DFT results

Compound; Symmetry; System; Method; Remark; Result; experimental value
WReSe4; P-6m2; -; DFT (LDA); doubtful: it includes the strain energy of another functional's geometry; formation energy -0.35 eV per atom; -
Au3Fe; C2/m; -; DFT-PBE; -; volume 16.7 Å³ per atom; -
sodium magnesium fluoride (NaMgF3); Cmcm; relaxed from Cmcm; PET-MAD-S 1.6 (machine-learned potential); -; formation energy -3.51 eV per atom; NaMgF3 (Pnma): formation enthalpy -1716 kJ/mol (298 K)
Cd4MnS5; R3m; -3% isotropic strain within the (0001) plane; DFT (LDA); -; volume 22.5 Å³ per atom; -
AuCuSn8; C222; -2% uniaxial strain along [100]; DFT-PBE; -; density of states within about 0.2 eV of the Fermi level 0.423 states/eV per atom; -
IrSn2; Fm-3m; -; SevenNet-l3i5 (machine-learned potential); -; lowest optical phonon at the zone centre (negative if imaginary) 91.79 cm⁻¹; -
MnNi3; Pm-3m; on the lattice of MnPt3; RPBE; -; "density of states within about 0.2 eV of the Fermi level 0.939 states/eV per atom; mean Fermi velocity 2.949 10⁵ m/s; spin polarisation near the Fermi level -51.09 %; largest spin moment on one atom 3.628 μB"; unstrained MnNi3 (Cu3Au type, ordered, Pm-3m): ordered moment 3.18 μB (for Mn, 298 K, neutron diffraction)
Au2Cu2BiSb; I4mm; -; PET-OMat-S (machine-learned potential); without LO-TO splitting; highest zone-center phonon frequency 164 cm⁻¹; -
AgIn; Pm; +1.6% isotropic strain within the (001) plane; DFT-PBEsol; -; "energy relative to the unstrained cell 2.725 meV/atom; mean in-plane stress, positive in tension 1.121 GPa"; -
HfSSe; P3m1; -; PBE+D3(BJ); -; volume 23.0 Å³ per atom; -
TiAl2; Cmmm; +2.4% uniaxial deformation along [100]; MEAM (force field); without LO-TO splitting; highest zone-center phonon frequency 371 cm⁻¹; -
AuCu3; P-6m2; -; MACE-MPA-0 (machine-learned potential); -; volume 14.0 Å³ per atom; AuCu3 (Pm-3m): volume 13.08 Å³/atom (diffraction)
Hf2TaNbC4; P2/m; -; DFT-PBEsol; -; calculated band gap 0.00 eV; -
ordered Ga0.2Al0.8Sb; R3m; -; DFT-PBE; -; formation energy -0.16 eV per atom; -
K2PbSnIBr5; Pmmm; -; vdW-DF-C09; -; hole mass (harmonic mean over directions) 0.074 m_e; -
Sn2Pb3Si3; Pm; -; DFT-r2SCAN; -; calculated band gap 0.00 eV; -
HoY2Co9Al6; P6/mmm; -; DFT-PBE; -; volume 14.8 Å³ per atom; -
wurtzite GaN; P63mc; -; DFT-r2SCAN; without LO-TO splitting; highest zone-center phonon frequency 697 cm⁻¹; highest zone-centre phonon 692 cm⁻¹ (300 K, inelastic x-ray scattering)
CsICl2; R-3m; +4.5% shear strain between [0001] and [1-100]; PBE+D3; without LO-TO splitting; highest zone-center phonon frequency 248 cm⁻¹; -
ZrNiSi4; R-3m; -; DFT-PBE; -; density of states within about 0.2 eV of the Fermi level 0.284 states/eV per atom; -
AlB3N2P2; Pmm2; -; r²SCAN+rVV10; -; calculated band gap 0.00 eV; -
CaCd9Co2; P6/mmm; -; DFT-PBEsol; -; calculated band gap 0.00 eV; -
Nb3WO8; P2/m; -1% uniaxial deformation along [010]; DFT-PBE; -; "density of states within about 0.4 eV of the Fermi level 0.443 states/eV per atom; uniaxial stress, positive in tension -2.833 GPa"; -
WSnS3Se; P3m1; -; PBE+D3(BJ); -; formation energy -0.43 eV per atom; -
AlBN2; P3m1; -; PBE0; -; calculated smallest direct gap 7.196 eV; -
Ga2AlP3; P3m1; -2% uniaxial deformation along [0001]; DFT (LDA); -; volume 19.8 Å³ per atom; -
copper chromium disulfide (CuCrS2); R3m; -1% isotropic strain within the (0001) plane; MACE-MPA-0 (machine-learned potential); -; "energy relative to the unstrained cell 1.651 meV/atom; mean in-plane stress, positive in tension -1.599 GPa"; -
HfF2I2; Cmmm; +1.6% uniaxial deformation along [100]; PBE+D3(BJ); doubtful; energy relative to the unstrained cell 2.997 meV/atom; -
BaCaTi2O6; Fm-3m; -; DFT (LDA); -; volume 11.7 Å³ per atom; -
NbW2C3; P63/mmc; -; PET-OMat-S (machine-learned potential); -; volume 12.6 Å³ per atom; -
alpha-Ti; P63/mmc; -; DFT-r2SCAN; -; density of states within about 0.2 eV of the Fermi level 0.913 states/eV per atom; -
MoReTe4; Cm; [010]–[100] shear strain: +2.25%; DFT (LDA); -; calculated band gap 0.00 eV; -